{"formula": "Föppl-structure LiO", "case": "biaxially strained by -0.8% in the (10-10) plane", "measured": "unstrained LiO (P63/mmc): volume = 8.37 Å³/atom (diffraction)", "xc": "PET-MAD-S 1.6 (machine-learned potential)", "volume [Å³ per atom]": 7.8}
{"formula": "Cu2InSr2", "sg": "No. 71", "xc": "DFT-PBEsol", "volume [Å³ per atom]": 24.5}
{"formula": "ordered In0.6Ga0.4Sb", "sg": "No. 8", "xc": "BEEF-vdW", "volume [Å³ per atom]": 34.6}
{"formula": "ordered HfSi0.75Ge0.25", "sg": "No. 25", "xc": "MS-B86bl", "volume [Å³ per atom]": 20.1}